## monoclinic InAlSbP (space group Cm)
hybrid DFT (HSE06) results
computed band gap: 1.73 eV

## WC-type TaC (11-20), film 4.5 angstroms in thickness
DFT (PBEsol) results
computed band gap: 0.00 eV

## clinocervantite (SbO2), (001) surface plane, film 11.7 angstroms in thickness
DFT (PBE) results
computed band gap: 0.00 eV
lab value: bulk SbO2 (phase not stated): optical gap = 2.95 eV (UV spectroscopy)

## fergusonite YNbO4
DFT (PBEsol) results
computed band gap: 3.55 eV
lab value: band gap = 4.4 eV (transmittance)

## HfTiN2Cl2 (space group P21/m), sheet, 2 layers
hybrid DFT (HSE06) results
computed band gap: 2.19 eV

## orthorhombic Ga2Al3P2As3 (space group Imm2)
PBEsol+D3(BJ) results
computed band gap: 1.25 eV

## LaOI (space group P4/nmm)
vdW-DF-cx results
computed band gap: 3.22 eV
lab value: optical gap = 4.82 eV (powder, diffuse reflectance edge)

## trigonal CdZnSSe (space group P3m1)
DFT (PBE) results
computed band gap: 1.08 eV
lab value: Cd0.5Zn0.5S0.5Se0.5 (wurtzite, P63mc): band gap = 2.45 eV (film, 300 K, optical transmission)

## In2GaAlN4 (space group P3m1)
PBE0@PBE results
computed band gap: 2.22 eV

## rhombohedral NaNCO (11-20) (space group R3m), film 8.6 angstroms in thickness
HSE06@PBE results
computed band gap: 5.85 eV

## α′-Ga2S3 (space group Cc)
HSE06@PBE results
computed band gap: 2.71 eV
lab value: band gap = 3.2 eV

## monoclinic TiMoAl6 (010) (space group C2/m), film 3.8 angstroms in thickness
rev-vdW-DF2 results
computed band gap: 0.00 eV